DFT (LDA) run on ZrCo6Ge3Si3 [P-6m2] finished: mean density of states in a window of roughly ±0.4 eV centred on E_F = 0.664 states/eV per atom
PET-OMat-S (machine-learned potential) run on In2GaP3 [No. 156] finished: average volume per atom = 24.6 Å3/atom
PET-OMat-S (machine-learned potential) run on GeSnO3 [No. 221] finished: average volume per atom = 13.4 Å3/atom
SevenNet-0 (machine-learned potential) run on Si4CSn3 [No. 6], at 2 GPa finished: average volume per atom = 21.8 Å3/atom
DFT-PBEsol run on ordered Hf0.5Zr0.5N [No. 187], -1.6% uniaxial strain along [1-100] (remark: doubtful) finished: mean Fermi velocity ⟨v_F⟩ = 4.815 10⁵ m/s
DFT-PBEsol run on PbAl2ZrO6 [No. 123] (remark: without LO-TO splitting) finished: maximum zone-center phonon frequency (no LO-TO splitting) = 836 1/cm
PBE+D3(BJ) run on As2O2BrI [P4mm] (remark: doubtful) finished: direction-averaged optical dielectric constant = 10.11, long-wavelength refractive index n_∞ averaged over polarisation directions = 3.179
PET-OMat-S (machine-learned potential) run on ScGa3C [No. 221] finished: frequency of the lowest Γ-point optical mode (negative values denote imaginary frequencies) = -228.2 1/cm
rev-vdW-DF2 run on NbAsI [No. 187], on the lattice of NbPI finished: theoretical band gap = 0.00 eV
DFT-r2SCAN run on WMo3S3Se5 [No. 156], +3% shear strain between [0001] and [1-100] finished: hole effective mass (harmonic mean over directions) = 1.044 m₀
PBE+D3(BJ) run on ordered Hf0.75Zr0.25Se2 [No. 12], -0.8% biaxial strain in the (100) plane finished: energy difference ΔE with respect to the unstrained lattice = 1.445 meV atom⁻¹, average of the two in-plane principal stresses (tension taken as positive) = -1.153 GPa
rev-vdW-DF2 run on ZnPbO2 [No. 99], -2% uniaxial strain along [100] finished: cell length c = 4.074 Å, crystallographic density D_x = 7.732 g/cm^3, avg. NN distance r_NN = 2.112 Å, d_min(O–first shell) = 2.006 Å, maximum first-shell bond length around oxygen = 2.062 Å, ⟨ε_⊥⟩ = 0.984 %
PBE+U run on Cs2VF6 [Cmcm] finished: net magnetization = 0.11 μB per atom
DFT-PBEsol run on ScIn2GaO6 [No. 146] finished: effective mass of electrons = 0.27 m₀
PET-MAD-S 1.6 (machine-learned potential) run on L10 PtPd [P4/mmm] finished: average volume per atom = 15.1 Å3/atom
rev-vdW-DF2 run on stannous sulfide [No. 64] finished: average volume per atom = 25.2 Å3/atom [lab value: SnS (Pnma): volume 24.19 Å³/atom (diffraction)]